Lattice constant c: calculated and measured

### URhSn (P-62m)
| source | value | notes |
|---|---|---|
| GGA-PBEsol | 4.038 Å | calculated |
| measured | 3.996 Å | Fe2P type, powder, X-ray diffraction |

### AcOBr (P4/nmm)
| source | value | notes |
|---|---|---|
| GGA-PBEsol | 7.432 Å | calculated |
| r²SCAN | 7.598 Å | calculated |
| HSE | 7.656 Å | calculated |
| measured | 7.41 Å | - |
| measured | 7.42 Å | PbFCl type |
| measured | 7.4 Å | PbFCl type, X-ray diffraction |

### hexagonal Na3Bi (P63/mmc)
| source | value | notes |
|---|---|---|
| GGA-PBEsol | 9.624 Å | calculated |
| r²SCAN | 5.601 Å | calculated |
| GGA-PBE | 9.732 Å | calculated |
| measured | 9.674 Å | powder, Debye-Scherrer X-ray diffraction |

### Rb4CdCl6 (R-3c)
| source | value | notes |
|---|---|---|
| HSE | 15.71 Å | calculated |
| measured | 15.57 Å | K4CdCl6 type |

### UPd2Si2 (I4/mmm)
| source | value | notes |
|---|---|---|
| GGA-PBEsol | 10.24 Å | calculated |
| measured | 10.051 Å | ThCr2Si2 type |
| measured | 10.046 Å | ThCr2Si2 type |
| measured | 9.873 Å | diffraction |

### ZnV2O4 (I41/amd)
| source | value | notes |
|---|---|---|
| GGA-PBEsol | 8.382 Å | calculated |
| GGA-PBE | 8.535 Å | calculated |
| measured | 8.374 Å | 1.8 K, neutron powder diffraction |

### PrAgSb2 (P4/nmm)
| source | value | notes |
|---|---|---|
| GGA-PBEsol | 10.36 Å | calculated |
| measured | 10.67 Å | polycrystal, quoted from Sologub et al. |

### GdFe5 (P6/mmm)
| source | value | notes |
|---|---|---|
| GGA-PBEsol | 3.884 Å | calculated |
| measured | 4.11 Å | diffraction |

### LaFe2Ge2 (I4/mmm)
| source | value | notes |
|---|---|---|
| GGA-PBEsol | 9.988 Å | calculated |
| r²SCAN | 10.11 Å | calculated |
| GGA-PBE | 10.18 Å | calculated |
| measured | 10.581 Å | CeAl2Ga2 type |

### ilmenite NaSbO3 (R-3)
| source | value | notes |
|---|---|---|
| GGA-PBEsol | 16.02 Å | calculated |
| GGA-PBE | 16.26 Å | calculated |
| r²SCAN | 15.85 Å | calculated |
| measured | 15.98 Å | E2_2 (ilmenite type) |
| measured | 15.932 Å | diffraction |

### Pt2Si (P-62m)
| source | value | notes |
|---|---|---|
| GGA-PBEsol | 3.544 Å | calculated |
| r²SCAN | 3.614 Å | calculated |
| GGA-PBE | 3.623 Å | calculated |
| measured | 3.573 Å | Fe2P type |

### BaLi2GeS4 (I-42m)
| source | value | notes |
|---|---|---|
| r²SCAN | 8.142 Å | calculated |
| GGA-PBEsol | 7.971 Å | calculated |
| measured | 8.033 Å | tetragonal |

### RhB (P63/mmc)
| source | value | notes |
|---|---|---|
| r²SCAN | 4.13 Å | calculated |
| GGA-PBEsol | 4.085 Å | calculated |
| measured | 4.224 Å | hexagonal |

### YbCuBi (P63mc)
| source | value | notes |
|---|---|---|
| r²SCAN | 7.543 Å | calculated |
| measured | 7.857 Å | powder XRD |
| measured | 7.811 Å | single crystal, 193 K, single-crystal X-ray diffraction |

### stillwellite-type CaBPO5
| source | value | notes |
|---|---|---|
| r²SCAN | 6.727 Å | calculated |
| measured | 6.616 Å | trigonal |
| measured | 6.612 Å | diffraction |

### Y3Au2 (P4/mbm)
| source | value | notes |
|---|---|---|
| GGA-PBEsol | 3.752 Å | calculated |
| measured | 3.907 Å | 293 K, diffraction |